Calculated properties

Calculations on rhombohedral Al1 Ga1 In1 O6 Sc1 (#146) (+1.5% strain along the [0001] axis, no transverse cell relaxation) with HSE06 yield a calculated band gap of 4.96 eV. With GW (G₀W₀@PBE), we obtain for wurtzite CdTe (P63mc) a calculated band gap of 1.30 eV. Experimentally, CdTe (P63mc) has a band gap of 1.47 eV (film, UV-Vis absorption). With PBE, we obtain for MoSTe (P63mc) a calculated band gap of 0.33 eV. With PBEsol, we obtain for HgZnSe2 (R3m) (-1% biaxial strain in the (0001) plane) a calculated band gap of 0.00 eV.